| crystal | symmetry | observed | functional | remark | volume [Å³/atom] |
|---|---|---|---|---|---|
| indium scandium aluminum oxide (InScAl2O6) | P21/c | - | SevenNet-0 (machine-learned potential) | - | 11.2 |
| ordered Hf0.5Ti0.5GeSi | F222 | - | PET-OMAD-S (machine-learned potential) | - | 15.7 |
| RuS2 | Pnnm | RuS2 (Pa-3): volume = 14.72 Å³/atom (diffraction) | PBE | - | 15.6 |
| Li3Ag2 intermetallic | P4/mmm | - | PBEsol | - | 15.8 |
| indium gallium nitride (In5GaN6) | P31m | - | PET-MAD-S 1.6+D3(BJ) (machine-learned potential) | - | 14.6 |
| ordered Mg0.5Hg0.5Se | P-4m2 | - | PET-OMat-S+D3(BJ) (machine-learned potential) | - | 27.6 |
| ordered CdTe0.5Se0.5 | P-4m2 | - | PBE | - | 32.9 |
| potassium chloride | Pm-3m | KCl (Fm-3m): volume = 31.08 Å³/atom (298 K, diffraction) | PET-OMat-S+D3(BJ) (machine-learned potential) | - | 26.5 |
| ScIn2Y3Al6N12 | P31m | - | PET-OMAD-S+D3(BJ) (machine-learned potential) | - | 13.1 |
| SrLa intermetallic | P-6m2 | - | PBEsol | - | 41.4 |
| CaMg3F8 | Pm-3m | - | revPBE | - | 11.9 |
| GaIn2P2As | Cm | - | PBEsol | - | 24.4 |
| Na4BrF3 | Pm-3m | - | r2SCAN | - | 16.7 |
| high-temperature tetragonal niobium oxyphosphate | - | NbPO5 (P4/n): volume = 11.97 Å³/atom (298 K, diffraction) | PBE | - | 12.7 |
| luzonite-type In0.25Ga0.75P | - | - | PBEsol | - | 21.3 |
| zinc-blende gallium arsenide | - | volume = 22.59 Å³/atom (diffraction) | PBE | - | 23.7 |
| WMoS2Te2 | Cm | - | PET-MAD-S 1.6+D3(BJ) (machine-learned potential) | - | 21.3 |
| t-selenium | - | volume = 27.10 Å³/atom (diffraction) | r2SCAN+D3(BJ) | doubtful: it relaxed to a cell whose proportions differ from the given one's by over 8% | 26.9 |
| Hf3As2S3 | P-62m | - | optB88-vdW | - | 20.7 |
| ZrO2 | P42/nmc | volume = 11.16 Å³/atom (diffraction) | PBEsol | - | 11.1 |
| CrIrCoPb | F-43m | - | PET-OMat-S (machine-learned potential) | - | 15.7 |
| AlMo intermetallic | Cmmm | - | PET-OMAD-S (machine-learned potential) | - | 14.9 |
| manganese iron cobalt phosphide (MnFe2Co3P3) | Amm2 | - | PET-OMat-S (machine-learned potential) | - | 11.0 |
| In5GaSe4S2 | Cm | - | r2SCAN+D3(BJ) | - | 27.7 |
| SnSb2Te4 | R-3m | volume = 31.94 Å³/atom (diffraction) | LDA | - | 31.1 |
| NiCu6 intermetallic | C2/m | - | MEAM (force field) | - | 11.7 |
| ordered In0.25Al0.25Ga0.5As0.5Sb0.5 | Pm | - | LDA | - | 26.3 |
| ordered Mg1.5Zn0.5Si0.5Ge0.5O4 | P3m1 | - | rigid-ion Morse (force field) | - | 11.0 |
| GdScSi2 | Amm2 | - | PBE | - | 20.3 |
| lautite (CuAsS) | Pnma | volume = 19.37 Å³/atom (diffraction) | PBE | - | 19.9 |
| ordered Ta0.5Nb0.5P2 | Cm | - | PET-OMat-S (machine-learned potential) | - | 16.2 |
| indium gallium nitride (InGa2N3) | Cmc21 | - | PET-OMAD-S+D3(BJ) (machine-learned potential) | - | 12.4 |